DFT results

Compound  Space group  System  Method  Remark  Result  experiment
SnPt2U  P63/mmc, hexagonal  +2.4% biaxial strain in the (0001) plane, other dimensions held  BEEF-vdW  -  density of electronic states g(E) within roughly 0.2 eV on either side of the Fermi level 1.260 states/eV per atom; near-E_F spin polarization 39.95 %; largest local spin magnetic moment μ_spin 2.240 Bohr magnetons  -
La4PSe3  I4/mmm, tetragonal  +2.25% biaxial strain in the (001) plane  HSE06  -  density of electronic states g(E) within roughly 0.2 eV on either side of the Fermi level 0.405 states/eV per atom  -
Cu5Co  P2/m, monoclinic  on the lattice of AlCu5  PBEsol  -  density of electronic states g(E) within roughly 0.2 eV on either side of the Fermi level 0.691 states/eV per atom; near-E_F spin polarization -54.85 %; Voigt–Reuss–Hill shear modulus 49.86 GPa; E_VRH 132.6 GPa; largest local spin magnetic moment μ_spin 1.397 Bohr magnetons; VRH Poisson's ratio 0.330  -
Nb8Re  I4/mmm  -  HSE06  -  density of electronic states g(E) within roughly 0.2 eV on either side of the Fermi level 0.932 states/eV per atom  -
GaIn3BSb5  R3m, rhombohedral  -1% uniaxial strain along [0001]  PBEsol  -  density of electronic states g(E) within roughly 0.2 eV on either side of the Fermi level 0.091 states/eV per atom; strain energy E_s 0.870 meV per atom; axial stress under uniaxial loading (tensile positive) -0.893 GPa  -
L12 Al3Ti  Pm-3m, cubic  -2% uniaxial strain along [110]  LDA  -  density of electronic states g(E) within roughly 0.2 eV on either side of the Fermi level 0.574 states/eV per atom; Fermi velocity averaged over the Fermi surface 5.223 10⁵ m/s; strain energy E_s 4.365 meV per atom; axial stress under uniaxial loading (tensile positive) -4.532 GPa  -
C15b Ni4LaMg  -  +3% biaxial strain in the (001) plane, other dimensions held  LDA  -  density of electronic states g(E) within roughly 0.2 eV on either side of the Fermi level 1.014 states/eV per atom  -
Ni3Fe4Mn  Pmm2, orthorhombic  -  HSEsol  doubtful: the cell isn't fully relaxed  density of electronic states g(E) within roughly 0.2 eV on either side of the Fermi level 0.260 states/eV per atom; near-E_F spin polarization -4.31 %; largest local spin magnetic moment μ_spin 3.861 Bohr magnetons  -
Y3Se4  R-3m, rhombohedral  -  rVV10  -  density of electronic states g(E) within roughly 0.2 eV on either side of the Fermi level 0.286 states/eV per atom; Voigt–Reuss–Hill shear modulus 18.82 GPa; E_VRH 48.65 GPa; C11 87.16 GPa; C12 25.66 GPa; C13 21.52 GPa  -
Nb2TiMo  P4/mmm  +1% uniaxial strain along [001]  TPSS  -  density of electronic states g(E) within roughly 0.2 eV on either side of the Fermi level 1.331 states/eV per atom; Fermi velocity averaged over the Fermi surface 3.855 10⁵ m/s  -
Co3RhN  Pm-3m, cubic  -  PBEsol  -  density of electronic states g(E) within roughly 0.2 eV on either side of the Fermi level 1.335 states/eV per atom; near-E_F spin polarization -49.92 %; Voigt–Reuss–Hill shear modulus 109.7 GPa; E_VRH 286.0 GPa; C11 419.8 GPa; C12 154.2 GPa  -
Ni2Cu2In5Bi  P3m1  -  HSE06  -  density of electronic states g(E) within roughly 0.2 eV on either side of the Fermi level 0.273 states/eV per atom  -
BaSiF  R-3m, rhombohedral  -  PBEsol  -  density of electronic states g(E) within roughly 0.2 eV on either side of the Fermi level 0.263 states/eV per atom  -
NiCo  R-3m, rhombohedral  -  LAK  -  density of electronic states g(E) within roughly 0.2 eV on either side of the Fermi level 0.948 states/eV per atom; Fermi velocity averaged over the Fermi surface 3.968 10⁵ m/s; near-E_F spin polarization -74.62 %; largest local spin magnetic moment μ_spin 1.933 Bohr magnetons  NiCo (alloy, Fm-3m): ordered moment 1.8 μB (for Co, neutron diffuse scattering)
Co4Sc5Ge  P4/mmm, tetragonal  -  HSE06  -  density of electronic states g(E) within roughly 0.2 eV on either side of the Fermi level 0.286 states/eV per atom; near-E_F spin polarization 5.44 %; largest local spin magnetic moment μ_spin 1.659 Bohr magnetons  -
BiTi2Sc2Sb  I4mm, tetragonal  -  PBEsol  -  density of electronic states g(E) within roughly 0.2 eV on either side of the Fermi level 1.108 states/eV per atom  -
VTiNbS6  Cm  -0.75% uniaxial strain along [010]  LDA  -  density of electronic states g(E) within roughly 0.2 eV on either side of the Fermi level 0.910 states/eV per atom; largest local spin magnetic moment μ_spin 0.000 Bohr magnetons  -
AlAu2  P63/mmc, hexagonal  -  revTPSS  -  density of electronic states g(E) within roughly 0.2 eV on either side of the Fermi level 0.230 states/eV per atom  -
RhLaCd2  Cmcm, orthorhombic  -  HSE06  -  density of electronic states g(E) within roughly 0.2 eV on either side of the Fermi level 0.414 states/eV per atom  -
Mg2CoSn  P63/mmc  -  MS-PBEl  -  density of electronic states g(E) within roughly 0.2 eV on either side of the Fermi level 0.567 states/eV per atom  -
SnTaSTe3  P3m1  -  HSEsol  -  density of electronic states g(E) within roughly 0.2 eV on either side of the Fermi level 0.603 states/eV per atom  -
ordered Ge0.8Si0.2C  R3m, rhombohedral  -  MN15-L  -  density of electronic states g(E) within roughly 0.2 eV on either side of the Fermi level 0.146 states/eV per atom  -
CuAgSe6  C2/m, monoclinic  -1% biaxial strain in the (100) plane  rev-vdW-DF2  -  density of electronic states g(E) within roughly 0.2 eV on either side of the Fermi level 0.364 states/eV per atom; strain energy E_s 0.748 meV per atom; mean biaxial stress (tension positive) -0.465 GPa  -
Ga5MgPt4  Cm, monoclinic  -  HSEsol  -  density of electronic states g(E) within roughly 0.2 eV on either side of the Fermi level 0.211 states/eV per atom  -